{"compound": "Fe₂CoPd", "space_group": "P4/mmm", "system": "-3.6% uniaxial strain along [001], other dimensions held", "method": "PBEsol", "computed band-gap energy [eV]": 0.0}
{"compound": "In3GaTe2Se2", "space_group": "P3m1", "method": "r2SCAN+rVV10", "computed band-gap energy [eV]": 0.7}
{"compound": "CuI₂", "space_group": "P4/mmm", "method": "r2SCAN", "computed band-gap energy [eV]": 0.0}
{"compound": "Ga₄AlAs₄Sb", "space_group": "Imm2", "method": "r2SCAN", "computed band-gap energy [eV]": 0.5}
{"compound": "BaSrNiAsO₆", "space_group": "I4̄m2", "method": "rSCAN", "computed band-gap energy [eV]": 0.0}
{"compound": "delta-GaSe", "space_group": "P6₃mc", "system": "+2.4% biaxial strain in the (0001) plane", "expt.": "GaSe (P63mc): band gap 3.0 eV (film, 2 layers, 77 K, scanning tunnelling spectroscopy)", "method": "HSE06@PBE", "computed band-gap energy [eV]": 0.9}
{"compound": "GeTi₃O₈", "space_group": "Immm", "method": "WC", "computed band-gap energy [eV]": 1.2}
{"compound": "PbZnSeTe", "space_group": "P3m1", "method": "HSE06@PBE", "computed band-gap energy [eV]": 0.8}
{"compound": "HfZrO4", "space_group": "P-4m2", "system": "+1.2% shear strain between [001] and [110]", "method": "HSE06@PBE", "computed band-gap energy [eV]": 6.3}
{"compound": "Pb₂ZrTiO₆", "space_group": "Pmm2", "system": "+1% biaxial strain in the (001) plane, other dimensions held", "method": "HSE03", "computed band-gap energy [eV]": 3.4}
{"compound": "SiGeC₂", "space_group": "P6̄m2", "method": "GFN1-xTB (tight binding)", "remark": "doubtful: it relaxed to a cell whose proportions differ from the given one's by over 8%", "computed band-gap energy [eV]": 2.0}
{"compound": "In₆PAs₅", "space_group": "P3m1", "method": "r2SCAN", "computed band-gap energy [eV]": 0.2}
{"compound": "ZnSbBiO", "space_group": "P4/nmm", "system": "at 3 GPa", "method": "PBEsol", "computed band-gap energy [eV]": 0.0}
{"compound": "stage-1 RbC₈", "system": "-1.5% uniaxial strain along [010]", "expt.": "unstrained RbC8 (Fddd): band gap 0 eV (a metal, no gap)", "method": "PBE", "computed band-gap energy [eV]": 0.0}
{"compound": "SmKO2", "space_group": "P63/mmc", "method": "PBEsol", "computed band-gap energy [eV]": 0.0}
{"compound": "Al₃Ti₂N₃O₄", "space_group": "I4̄m2", "system": "at 8 GPa", "method": "PBE", "computed band-gap energy [eV]": 0.0}
{"compound": "SnSi5C2Ge4", "space_group": "Cm", "system": "+0.8% uniaxial strain along [100]", "method": "PBE", "computed band-gap energy [eV]": 0.0}
{"compound": "TlBi2", "space_group": "P6/mmm", "expt.": "band gap 0 eV (a metal, no gap)", "method": "revPBE", "computed band-gap energy [eV]": 0.0}
{"compound": "MgZnO₂", "space_group": "P3m1", "system": "+1% biaxial strain in the (0001) plane", "expt.": "Mg0.5Zn0.5O (alloy): band gap 4.5 eV (film, metastable solid solution)", "method": "HSE06@PBE", "computed band-gap energy [eV]": 3.4}
{"compound": "ScNbMo₂Fe₂", "space_group": "Imm2", "system": "+1% uniaxial strain along [010]", "method": "PBE", "computed band-gap energy [eV]": 0.0}
{"compound": "InGaN2", "space_group": "P3m1", "system": "-2.4% biaxial strain in the (0001) plane", "expt.": "In0.5Ga0.5N (alloy, wurtzite, P63mc): band gap 1.75 eV (film, 295 K, optical absorption)", "method": "HSE06@PBE", "computed band-gap energy [eV]": 1.2}
{"compound": "ScAg₂Mg", "space_group": "Fm3̄m", "system": "-3.6% biaxial strain in the (110) plane", "method": "WC", "computed band-gap energy [eV]": 0.0}
{"compound": "CaZnO₂", "space_group": "P3m1", "method": "BLYP", "computed band-gap energy [eV]": 1.6}
{"compound": "GaAl5N6", "space_group": "P-6m2", "method": "HSE06", "computed band-gap energy [eV]": 4.1}